Computed values

With r2SCAN+rVV10, we obtain for tetragonal CdIn₂GeAs₄ [I4̄, #82] a K_0 of 62 GPa.
Calculations on α-SnSe [Pnma] with rev-vdW-DF2 yield a ΔH_f of -0.47 eV atom⁻¹. As measured, it has a formation enthalpy of -88.6 kJ/mol.
Calculations on tetragonal ordered Mg₀.₄Hg₀.₂Zn₀.₄Se [I4̄m2, #119] with r²SCAN yield a net magnetic moment μ of 0.00 μB/atom.
Calculations on ScInTe3 [Cmc21] with HSEsol yield a cell volume per atom of 32.6 Å³ per atom.
With HSE, we obtain for monoclinic LiSrSbS₃ [P2₁/c, #14] a calculated minimum vertical gap between the valence and conduction bands of 2.51 eV and a calculated electronic band gap E_g with SOC included of 2.45 eV.
Calculations on Bi2TeS5 [Cmcm] with r2SCAN+D4 yield a crystal density of 4.78 g/cm3 and an energy relative to competing phases of 115 meV atom⁻¹.
Calculations on orthorhombic Mg₂CoV₂O₈ [Cmce, #64] with derived from displacements and Berry phases for the dielectric response (r2SCAN+U) yield a lowest polar transverse optical phonon frequency ω_TO of 226 1/cm.
With rev-vdW-DF2, we obtain for orthorhombic LiAuS [Fddd, #70] a calculated band gap of 1.44 eV.
With Boltzmann equation in r2SCAN+U, with Ba's mass set to 300, we obtain for triclinic Ba₂Cu₇(AsO₄)₆ [P1̄, #2] (temperature: 300, grain: 50, mass of: Ba, mass: 300.0) (remark: without scattering by spins) an average lattice thermal conductivity at 300 K (BTE, r2SCAN+U) with the atomic mass of one element changed of 1.72 W m-1 K-1, a κ_L along the highest-κ_L direction with one element's mass modified (BTE, r²SCAN+U, 300 K) of 1.97 W m-1 K-1, a lowest directional κ_L at 300 K (r2SCAN+U, phonon BTE, one element's mass altered) of 1.46 W m-1 K-1, a κ_L,max/κ_L,min at 300 K with the mass of one element modified (r²SCAN+U, BTE) of 1.35, a r2SCAN+U BTE mean phonon thermal conductivity κ_ph at 300 K with no isotope disorder and the mass of one element substituted of 1.73 W m-1 K-1 and an a-axis lattice thermal conductivity at 300 K (BTE, r2SCAN+U, atomic mass of one element modified) of 1.91 W m-1 K-1.
With r²SCAN, we obtain for defect chalcopyrite ZnGa₂Se₄ [I4̄, #82] a largest principal value of the r2SCAN BTE lattice thermal conductivity tensor at 300 K of 10.78 W m-1 K-1.
With r²SCAN, we obtain for orthorhombic Pr₃NiSn₇ [Amm2, #38] an elastic shear modulus of 36 GPa and an E of 91 GPa.
With HSE, we obtain for orthorhombic Pb(C₃H₂O₂N₃)Br·H₂O [Pna2₁, #33] a calculated band gap of 4.42 eV.
With GGA-PBEsol, we obtain for monoclinic Sc₂WC₂ [C2/m, #12] a cell volume per atom of 13.4 Å³ per atom.
Calculations on orthorhombic CdIn₂GeN₄ [Pmn2₁, #31] (carriers: holes, per-atom: 0.05) with r²SCAN yield a SC transition temperature (r2SCAN, hole-doped, 0.05 h⁺/atom) of 0.0 K, a superconducting T_c from an anisotropic r2SCAN calculation at a hole concentration of 0.05 per atom of 0.0 K, a r2SCAN electron-phonon coupling constant λ at a doping of 0.05 holes per atom of 0.191 and a logarithmic average frequency of the Eliashberg function α²F(ω) from r2SCAN with 0.05 doped holes per atom of 27.1 meV.
With r²SCAN, we obtain for LiGeTe2 [P-1] a ΔH_f of -0.50 eV atom⁻¹.
Calculations on monoclinic HgSH [P2₁/c, #14] with r2SCAN+rVV10 yield a K_0 of 17 GPa.
Calculations on orthorhombic ZnAl₂GeN₄ [Pmn2₁, #31] with BSE on r2SCAN yield a X-ray linear dichroism (XLD) at the nitrogen K edge of 1.46 Mb and an energy of the first N K-edge peak below the conduction band minimum (BSE) of -1.0 eV.
With r2SCAN+rVV10, we obtain for CdZnSi2As4 [I-4] an aa component of the lattice thermal conductivity tensor at 300 K (BTE with r2SCAN force constants) of 11.33 W m-1 K-1, a κ_lat,b (300 K, BTE, r2SCAN) of 11.33 W m-1 K-1, a κ_ph ∥ c (300 K, BTE, r2SCAN) of 10.00 W m-1 K-1, a Λ_50 at 300 K (phonon BTE, r2SCAN) of 238.8 nm, a direction-averaged phonon thermal conductivity of the isotopically pure crystal at 300 K from the Boltzmann transport equation with r2SCAN of 11.16 W m-1 K-1 and a 4ph scattering rate Γ_4ph normalised by the total rate for heat-carrying modes at 300 K (BTE with r2SCAN force constants) of 12.2 %.
Calculations on VO [Pmmn] with r2SCAN+U, with HSE06's ε∞ yield a frequency of the highest optical mode at the Γ point (LO–TO splitting included) of 636 1/cm and a highest principal index of refraction of 2.40.
Calculations on monoclinic AsTeSe [C2/m, #12] with r2SCAN+rVV10, harmonic (remark: relaxed again to a volume 9% larger than its try's) yield a softest optical mode frequency at the Γ point (r2SCAN, negative for an unstable mode) of -45 1/cm, a highest q = 0 phonon frequency from the analytic part of the r2SCAN dynamical matrix of 276 1/cm, a r2SCAN frequency of the softest cell-doubling mode (imaginary shown as negative) of -53 1/cm, a r2SCAN most negative phonon frequency (0 if no imaginary modes) of -53 1/cm and a r²SCAN maximum phonon frequency ω_max of 281 1/cm.
With r²SCAN, we obtain for the (130) surface of Y3Pd2Si3 [Cmcm] a vacuum work function of 3.61 eV.
With r²SCAN, we obtain for the (001) surface of YCrO3 [Pnma] a specific surface energy of 1.81 J m-2.
Calculations on the (310) tetragonal Ho₅BeS₄ surface [I4/m, #87] with r²SCAN yield a specific surface energy of 0.83 J m-2.
Calculations on tetragonal ZnSb₂O₄ [P4₂/mbc, #135] with HSE yield a cell volume per atom of 15.8 Å³ per atom. In the lab, it shows a volume of 15.28 Å³/atom (diffraction).